First-principles data

tetragonal Ti2Bi (#139), biaxially strained by +1% in the (100) plane by r2SCAN meta-GGA → mean atomic volume 20.6 Å³ per atom
rhombohedral InGaZnO4 (indium gallium zinc oxide) (#160), -4.5% [11-20] uniaxial strain by PET-OMat-S (machine-learned potential) → mean atomic volume 12.0 Å³ per atom
orthorhombic MgZn4SeTe4 (#44), +2.4% [001] uniaxial strain by DFT-LDA → mean atomic volume 27.4 Å³ per atom
hexagonal V3MoN4 (#187) by LAK → mean atomic volume 9.2 Å³ per atom
trigonal BeZnTe2 (#156) by optPBE-vdW → mean atomic volume 26.4 Å³ per atom
orthorhombic ordered Sc0.75Ga0.25N (#65) by r2SCAN+rVV10 → mean atomic volume 11.0 Å³ per atom
AgSrCO3F (P-6m2) by r2SCAN meta-GGA → mean atomic volume 15.1 Å³ per atom
monoclinic Ga6PN3Sb2 (#8) by HSE06 hybrid DFT → mean atomic volume 19.0 Å³ per atom
α-molybdic oxide by HSE06 hybrid DFT → mean atomic volume 13.0 Å³ per atom; vs measured: volume = 12.69 Å³/atom (diffraction)
rhombohedral Ta2C (ditantalum carbide) (#166) by HSEsol → mean atomic volume 13.6 Å³ per atom; vs measured: Ta2C (P-3m1): volume = 13.77 Å³/atom (293 K, diffraction)
tetragonal YVO4 (yttrium vanadate) (#125) by TM → mean atomic volume 11.7 Å³ per atom; vs measured: YVO4 (I41/amd): volume = 13.28 Å³/atom (diffraction)
trigonal Rh2In3 (#164), at 8 gigapascals by r2SCAN meta-GGA → mean atomic volume 18.2 Å³ per atom
monoclinic CaO2 (calcium dioxide) (#15), biaxially strained by -4.5% in the (001) plane by DFT-LDA → mean atomic volume 11.0 Å³ per atom
trigonal Hf2ZrSe3Te3 (#157) by rVV10 → mean atomic volume 28.6 Å³ per atom
tetragonal Mg2CuGaSe4 (#121) by r2SCAN meta-GGA → mean atomic volume 24.0 Å³ per atom
tetragonal ordered Hf0.75Ti0.25N (#123) by optB88-vdW → mean atomic volume 11.2 Å³ per atom
rhombohedral Ca2BiBr (#166), -1% [0001] uniaxial strain by DFT (PBEsol) → mean atomic volume 31.5 Å³ per atom
cubic Ba2AlTaO6 (barium aluminum tantalate) (#225), at 2 gigapascals by DFT-LDA → mean atomic volume 12.1 Å³ per atom
HfPdGeSi (Pmn21) by HSE06 hybrid DFT → mean atomic volume 17.3 Å³ per atom
BaLuO6Cl (P312) by WC → mean atomic volume 14.7 Å³ per atom
trigonal TaWS2Se2 (#156), biaxially strained by +3% in the (0001) plane by r2SCAN+D3(BJ) → mean atomic volume 21.0 Å³ per atom
tetragonal Au5Sn2 (#123) by r2SCAN meta-GGA → mean atomic volume 20.4 Å³ per atom
trigonal Hg4Zn2S3Se3 (#156) by Stillinger-Weber (force field) → mean atomic volume 24.8 Å³ per atom
monoclinic ZrSn2S2Se4 (#12), at 2 gigapascals by rev-vdW-DF2 → mean atomic volume 24.2 Å³ per atom
orthorhombic Cs3AuI2 (#71) by optPBE-vdW → mean atomic volume 56.0 Å³ per atom
orthorhombic HfNbN2 (#25) by r2SCAN meta-GGA → mean atomic volume 11.4 Å³ per atom
rhombohedral BaPbSe2 (#166) by r2SCAN meta-GGA → mean atomic volume 33.0 Å³ per atom
Si2C3 (I-4m2) by DFT (PBEsol) → mean atomic volume 9.4 Å³ per atom
Sc8Zr2LiZn (I4/mmm) by MACE-MPA-0 (machine-learned potential) → mean atomic volume 22.6 Å³ per atom
Ca2Zn2Sb2O (P63/mmc) by PET-OMAD-S (machine-learned potential) → mean atomic volume 21.8 Å³ per atom
hexagonal TiSe (titanium(II) selenide) (#187) by PBEsol+SOC → mean atomic volume 16.5 Å³ per atom; vs measured: TiSe (P63/mmc): volume = 17.06 Å³/atom (diffraction)
rhombohedral In3Al2P3Sb2 (#160) by DFT (PBEsol) → mean atomic volume 26.8 Å³ per atom